Calculated properties

Formula  Space group  measured  Theory  Theoretical electronic band gap [eV]
rhombohedral AcNaS2  R-3m  -  HSE06 with spin-orbit coupling  3.6
Yb3VO5  P4/ncc  -  r²SCAN+U  0.0
monoclinic BaFe2O8P2  C2  BaFe2O8P2 (R-3): optical gap = 1.5 eV (optical spectroscopy)  r²SCAN  1.1
BaCaThO4  Pmc21  -  r²SCAN  3.7